Computed values

crystal	symmetry	system	method	remark	volume [Å³/atom]	experiment
defect chalcopyrite ZnGa$_2$Se$_4$	-	-	DFT-PBE	-	25.1	-
TaCo$_2$	No. 227	-	DFT-PBE	-	12.6	volume = 12.59 Å³/atom (diffraction)
Bi$_2$CTe	No. 8	-	SevenNet-l3i5 (machine-learned potential)	-	25.0	-
monoclinic WMo₂ReS₈	#8	-	GFN1-xTB (tight binding)	doubtful: it relaxed to a cell whose proportions differ from the given one's by over 8%	17.4	-
ZnMn$_2$O$_4$	No. 74	+0.5% biaxial strain in the (001) plane	DFT-PBE	-	10.9	unstrained ZnMn2O4 (I41/amd): volume = 10.80 Å³/atom (diffraction)
InSbSeTe$_2$	No. 11	-	DFT (LDA)	-	28.8	-
Ti$_3$C$_2$Ge MAX phase	-	+0.8% biaxial strain in the (0001) plane	DFT-PBEsol	-	12.2	-
Ge$_2$OF$_2$	No. 12	-1.5% biaxial strain in the (001) plane	rev-vdW-DF2	-	15.9	-
BiNb2SbS4	P-3m1	-	PET-OMat-S (machine-learned potential)	-	21.6	-
La$_2$Pd$_2$ZnSn	No. 7	-	PET-OMat-S (machine-learned potential)	-	24.0	-
CoPdPt	No. 107	-	DFT-PBE	-	14.1	-
MgCu2-type LaAl$_2$	-	-	DFT-PBE	-	22.8	-